Q: What does DFT (r2SCAN) give for monoclinic Ba3Ge2Se8Sr in No. 6?
A: The mean atomic volume is 31.0 A^3/atom.

Q: What does DFT (r2SCAN) give for trigonal GaIO6Pb in No. 149?
A: The static dielectric constant is 17.0.

Q: What does DFT-PBEsol give for trigonal AsGa4N3 in No. 156 ((10-10) plane strained biaxially by +3%)?
A: The intrinsic resistivity at 300 K is 56.9 μΩ·cm.

Q: What does hybrid DFT (HSE06) give for TiRu3 in Pm-3m?
A: The near-Fermi-level density of states (DOS, window half-width ≈ 0.2 eV) is 0.818 states/eV per atom and the Fermi-surface average of v_F is 6.084 10⁵ m/s.

Q: What does HSE12s give for Mg6Hf2ZrIn3 in C2/m?
A: The calculated energy gap is 0.00 eV.

Task: estimate the MACE-MPA-0 (machine-learned potential) result for tetragonal Pt2RhSn in No. 123 (remark: without LO-TO splitting).
Answer: highest phonon wavenumber at q = 0 (without LO–TO splitting) 179 cm^-1

Task: estimate the OFR2 result for ZrSc3Fe2Pd2 in I4mm.
Answer: near-Fermi-level density of states (DOS, window half-width ≈ 0.4 eV) 0.513 states/eV per atom

Task: estimate the r2SCAN+SOC result for Zr5TaSi4 in P4/m.
Answer: mean atomic volume 18.2 A^3/atom

Task: estimate the TM result for hexagonal BCNa in No. 194 ((0001) plane strained biaxially by -3%).
Answer: mean atomic volume 8.8 A^3/atom

Q: What does DFT-PBEsol give for monoclinic CaCu2SSe in No. 12?
A: The compression modulus is 80 GPa.

Q: What does hybrid DFT (HSE06) give for tetragonal C4Ca3Ni4Sr in No. 121?
A: The mean atomic volume is 16.3 A^3/atom.

Task: estimate the hybrid DFT (HSE06) result for trigonal AgSe2Zr in No. 164.
Answer: formation energy from the elements -0.99 eV per atom

Task: estimate the PET-OMAD-S+D3(BJ) (machine-learned potential) result for rhombohedral Cs4SSe in No. 166.
Answer: elastic stiffness constant C44 4.44 GPa, polycrystalline Poisson's ratio ν (Hill average) 0.399, polycrystalline longitudinal sound velocity 2.185 km/s, isotropic aggregate V_S 0.896 km/s and elastic-constant Debye temperature T_D 86.63 K

Q: What does DFT (r2SCAN) give for LiSr2AgO4 in P4/mmm (-1.5% uniaxial strain along [001])?
A: The lowest ω_opt(Γ) (< 0 if imaginary) is 108.0 cm^-1.

Task: estimate the DFT (r2SCAN) result for InSb.
Answer: mean atomic volume 35.2 A^3/atom
Measurements on it find a volume of 33.85 Å³/atom (diffraction).

Q: What does PET-MAD-S 1.6 (machine-learned potential) give for hexagonal C2CuV4Zn in No. 187?
A: The compression modulus is 157 GPa.

Q: What does vdW-DF3-opt2 give for MgCdZn4Se2Te4 in C222?
A: The formation energy from the elements is -0.53 eV per atom.

Task: estimate the DFT-PBEsol result for tetragonal HfPTi in No. 129.
Answer: near-Fermi-level density of states (DOS, window half-width ≈ 0.4 eV) 0.524 states/eV per atom and frequency of the highest optical mode at Γ in the computed cell 400.1 cm^-1

Q: What does PET-OMat-S (machine-learned potential) give for Ga3Al3P2Sb4 in P3m1 (+1.5% uniaxial strain along [11-20], other dimensions held) (remark: without LO-TO splitting)?
A: The highest phonon wavenumber at q = 0 (without LO–TO splitting) is 401 cm^-1.

Task: estimate the DFT (LDA) result for monoclinic AlGa2InSb4 in No. 12.
Answer: near-Fermi-level density of states (DOS, window half-width ≈ 0.2 eV) 0.498 states/eV per atom

Task: estimate the DFT (r2SCAN) result for rhombohedral GaInN2 in No. 160 ((0001) plane strained biaxially by +1%).
Answer: lattice strain perpendicular to the (0001) planes -0.533 %

Q: What does DFT (r2SCAN) give for monoclinic AgLu2OP2 in No. 12?
A: The d_avg (Lu site to first-shell neighbours) is 2.220 angstrom.

Q: What does SevenNet-l3i5 (machine-learned potential) give for cubic Fe2GaMn in No. 225 (remark: not the ground state)?
A: The formation energy from the elements is -0.10 eV per atom.

Task: estimate the hybrid DFT (HSE06) result for antiperovskite Sr3NSb in Pm-3m.
Answer: calculated energy gap 0.97 eV
Experimentally, it has a band gap of 1.15 eV (powder, diffuse reflectance).